Simulation summary

- LiGaSe2 [I-42d]: HSE06 hybrid DFT volume 23 A^3/atom; vs experiment: LiGaSe2 (Pna21): volume = 22.98 Å³/atom (diffraction)
- rock-salt ClRb [No. 225]: r2SCAN meta-GGA bulk elastic modulus 17 GPa; vs experiment: bulk modulus = 18.7 GPa (4.2 K)
- Ba(OH)2·H2O [No. 6]: HSE06 hybrid DFT calculated minimum direct energy gap 6.44 eV
- FeH3O3 [No. 148]: r2SCAN+rVV10 E_form -1.3 eV per atom; vs experiment: FeH3O3 (phase not stated): formation enthalpy = -823 kJ/mol, or -1.219 eV/atom (298 K, precipitate)
- ScSI [P3m1]: r2SCAN+D4 E_form -1.8 eV per atom
- CrNiO6Sb [No. 12]: r2SCAN meta-GGA E_form -1.6 eV per atom
- CsSbCl6 [F-43m]: HSEsol calculated minimum direct energy gap 3.17 eV, ρ 2.78 g/cm^3, energy above the lowest-energy combination of other phases -91 meV/atom
- Ca2NiO6W [No. 146]: r2SCAN+U highest magnetic moment on any atom 1.70 Bohr magnetons, spontaneous magnetization 0.00 T, FM stabilisation energy against the most favourable competing order -10.8 meV per magnetic atom; vs experiment: Ca2NiO6W (P21/c): ordered moment = 1.94 μB (for Ni, at 10 K, by neutron diffraction, on a powder)
- AsNbTi [No. 62]: r2SCAN meta-GGA ρ 7.16 g/cm^3, energy above the lowest-energy combination of other phases -16 meV/atom, cohesive energy per atom 5.47 eV per atom, N(E_F) 0.49 per eV per atom
- Rb2MgCdBr6 [P4/m]: an optimally tuned hybrid (PBE-based) tuned fraction of short-range exact exchange 49.7 %, second central moment of the Wannier function used in the tuning procedure 1.78 Å²
- NaH4BO4 [C2]: r2SCAN meta-GGA ρ 2.16 g/cm^3, energy above the lowest-energy combination of other phases 39 meV/atom, cohesive energy per atom 4.38 eV per atom; vs experiment: NaH4BO4 (P-1): density = 1.909 g/cm³ (printed as specific gravity)
- CdF6Pb2 [No. 71]: HSE06 hybrid DFT calculated minimum direct energy gap 5.50 eV
- Ni2O4Pt [No. 65]: PBE+U ρ 7.75 g/cm^3
- Be3Ti5Ta2N9 [R3m]: DFT (PBE) volume 9 A^3/atom
- OsTa2 [No. 139]: r2SCAN meta-GGA net spin moment 0.0 μB per atom
- TeTi2V [No. 131]: DFT (PBE) net spin moment 0.0 μB per atom
- C2ErMn [No. 38]: r2SCAN meta-GGA (remark: 4f levels left out) calculated band gap 0.0 eV
- CaLaMn2Ge2 [P4mm]: DFT (PBE) ρ 5.54 g/cm^3, energy above the lowest-energy combination of other phases 73 meV/atom, cohesive energy per atom 4.00 eV per atom, N(E_F) 0.75 per eV per atom
- Cu3LiS4Ti [No. 215]: HSE06 hybrid DFT calculated minimum direct energy gap 3.03 eV
- LaLu3O6 [No. 148]: r2SCANh calculated band gap 5.3 eV
- ITl [No. 87]: r2SCAN meta-GGA net spin moment 0.0 μB per atom
- Br2Na [No. 166]: HSE06 hybrid DFT calculated minimum direct energy gap 2.91 eV
- KLaO6Ti2 [No. 121]: DD-r2SCANH with spin-orbit coupling calculated band gap 3.8 eV
- O4Sb2Sr [No. 5]: r2SCAN+rVV10 ρ 5.22 g/cm^3, energy above the lowest-energy combination of other phases 145 meV/atom, cohesive energy per atom 4.62 eV per atom